Compound  Space group  Case  Theory  Remark  Result  experimental value
intermetallic La2Cu2In  P4/mbm  -  DFT-r2SCAN  -  theoretical density 7.11 g/cc; energy relative to competing phases 2 meV per atom; energy of cohesion 3.98 eV per atom; DOS at EF 0.69 per eV per atom  -
Na2KPO4  I-42m  -  DFT-r2SCAN  -  depth of the in-gap state of the self-trapped hole 2.39 eV; hole self-trapping energy 0.96 eV  -
NiMgSb2F16  P-1  -  r2SCAN+rVV10  -  formation energy from the elements -2.47 eV per atom  -
intermetallic Pt3Ga7  Im-3m  (110) facet  DFT-r2SCAN  -  workfunction 4.30 eV  -
Li2SiO3  C2221  -  DFT-r2SCAN  -  total magnetic moment per atom 0.00 μB per atom  -
TbPd2P2 (terbium palladium phosphide)  I4/mmm  -  DFT-r2SCAN  -  mean atomic volume 16.5 Å³ per atom  -
vacancy-ordered double perovskite Cs2TeI6  -  -  r2SCAN+rVV10  -  calculated energy band gap 1.46 eV  optical gap 1.52 eV (optical)
YbCs2I2Br2  I4/mmm  (116) facet  r2SCAN+rVV10  may be polar  surface energy γ 0.31 J/m2  -
Sc2Co2Ga10H (scandium cobalt gallium hydride)  Fmm2  spin-restricted  DFT-r2SCAN  -  theoretical density 6.70 g/cc; energy of cohesion 3.55 eV per atom; DOS at EF 0.274 per eV per atom  -
Ga3InAsSb3 at −2% strain  -  -  DFT-PBEsol  -  mixing energy relative to the binary end members 38.8 meV per atom  -
Rb2ZrO3 (rubidium zirconium oxide)  Cmcm  -  DFT-r2SCAN  -  total magnetic moment per atom 0.00 μB per atom  -
WS2 with 10^19.6 niobium dopant atoms per cubic centimetre, synthesized at 1050 °C with the anion share set to 0.6  -  -  HSE06 defect energies in mass action  in holes, at the solubility limit  log₁₀ of the upper limit on doping in cm⁻³ 20.49  -
PdBe2  I4/mmm  -  DFT-r2SCAN  -  theoretical density 6.05 g/cc; energy of cohesion 3.95 eV per atom; DOS at EF 0.235 per eV per atom  -
LiBiS2  I41/amd  -  DFT-HSE06  -  calculated direct gap Eg^dir 1.19 eV  -
Os3Mg8SiH18  Pm-3m  -  DFT-r2SCAN  -  total magnetic moment per atom 0.00 μB per atom  -
intermetallic Ti5Sn3  P63/mcm  (0001) facet  RPBE  -  DFT (RPBE) adsorption energy for H* -1.19 eV; DFT (RPBE) adsorption energy for O* -3.17 eV; RPBE adsorption energy difference E_ads(H) − E_ads(O) 1.99 eV  -
AlScO3 perovskite  Pnma  -  DD-RSH-CAM  -  calculated energy band gap 8.24 eV  -
intermetallic LaAl2  P4/nmm  -  DFT-r2SCAN  -  total magnetic moment per atom 0.25 μB per atom  -
0.8 µm thick GeSi layer with a doping concentration of 1 × 10¹⁶ cm⁻³  -  -  VASP (PBE)  an upper limit  log10 of the tunneling current density at breakdown -20 A/cm²  -
intermetallic PdAuZnGa  P4/nmm  -  DFT-PBE  -  total magnetic moment per atom 0.00 μB per atom  -
intermetallic KAu3Sn3  Pmmn  (120) facet  DFT-r2SCAN  -  workfunction 3.87 eV  -
Na7Dy3Cl16  P-1  -  r2SCAN+rVV10  -  mean atomic volume 25.9 Å³ per atom  -
intermetallic Na2PtGa  F-43m  (111) facet  r2SCAN+rVV10  -  surface energy γ 0.28 J/m2  -
intermetallic ZrPdPt  I4mm  -  r2SCAN+rVV10  -  formation energy from the elements -0.96 eV per atom  -